Calculated properties

When the (001) surface of ZrNiGe [Pnma] (7.3 Å film) is calculated with PBEsol, the computed band gap is 0.0 eV.
We ran HSE12s on a 2D sheet of trigonal Li2PtBr6 [#162] (2 layers) and found that its computed band gap is 3.1 eV.
When monoclinic TaMo3S6Te2 [#8] is calculated with HSE06+D3(BJ), the computed band gap is 0.0 eV.
We ran HSE06 on Mn2ZnGa [Fm-3m] and found that its computed band gap is 0.0 eV.
When monoclinic La2PdNiCu (010) [#11] (14.5 Å film) is calculated with HSE06, the computed band gap is 0.0 eV.
When monoclinic AgZnGaTe3 (010) [#8] (10.8 Å film) is calculated with HSE12, the computed band gap is 2.3 eV.
We ran HSE03 on a sheet of ZrBrCl [P21/m] (1 layer) and found that its computed band gap is 0.9 eV.
We ran sX-LDA on tetragonal InAlBi2 (110) [#122] (7.0 Å film) and found that its computed band gap is 0.2 eV.
When Sr2Zn6Ga3 [P-62m] is calculated with HSE06, the computed band gap is 0.0 eV.
We ran HSE06 on rock-salt tin(II) selenide (001) (14.9 Å film) and found that its computed band gap is 0.2 eV. Measurements on bulk SnSe (Pnma) find a band gap of 0.9 eV (indirect).
We ran r2SCAN on rhombohedral B4PAsBi2 [#160] and found that its computed band gap is 0.2 eV.
When a (001) film of Ni4Au2Si7 (about 8 Å thick, with Pt for the outermost Ni) is calculated with r2SCAN, the computed band gap is 0.0 eV.
We ran r2SCAN on tetragonal Fe3Pt2Pd (110) [#123] (7.6 Å film) and found that its computed band gap is 0.0 eV.
When tetragonal Co4CuAl5 (101) [#123] (11.1 Å film) is calculated with PBEsol, the computed band gap is 0.0 eV.
When monoclinic WMoS4 [#7] is calculated with GW (G₀W₀@PBEsol), the computed band gap is 1.4 eV. In experiments on WMoS4 (alloy, P63/mmc), the band gap is 1.4 eV (photoluminescence at ambient conditions).
When the (101) surface of SrRh2As2 [I4/mmm] (11.4 Å film) is calculated with r²SCAN+SOC, the computed band gap is 0.0 eV.
When triclinic Pb2Sn2S3Te (100) [#2] (20.7 Å film) is calculated with HSE06 (remark: doubtful: the cells may differ in a second way, such as a distortion that only some of them made, so their differences needn't come from the stated change), the computed band gap is 0.4 eV.
When tetragonal ZrNi2Al5 (100) [#139] (4.0 Å film) is calculated with HSE06, the computed band gap is 0.0 eV.
When the (10-10) surface of WRu5 [P-62m] (16.3 Å film) is calculated with HSE12s, the computed band gap is 0.0 eV.
When the (001) surface of IrSbAs [P21/c] (14.7 Å film) is calculated with HISS, the computed band gap is 0.0 eV. Experimentally, bulk IrSbAs (phase not stated) has a band gap of 0.4 eV (ceramic, thermal gap, approximate, from data up to 800 K, resistivity vs temperature).
When tetragonal Ti2GeO6 (001) [#136] (17.6 Å film) is calculated with PBEsol, the computed band gap is 1.3 eV.
We ran HSE06 on orthorhombic NiCu (100) [#62] (3.5 Å film) and found that its computed band gap is 0.0 eV.
We ran HSE12 on monoclinic PbSnSTe (010) [#11] (4.3 Å film) and found that its computed band gap is 2.0 eV.
When a thin (001)-oriented layer of YMnGe (about 14 Å thick (on the ordered crystal's own axes), with Ga for the outermost Y) is calculated with HSE06, the computed band gap is 0.0 eV.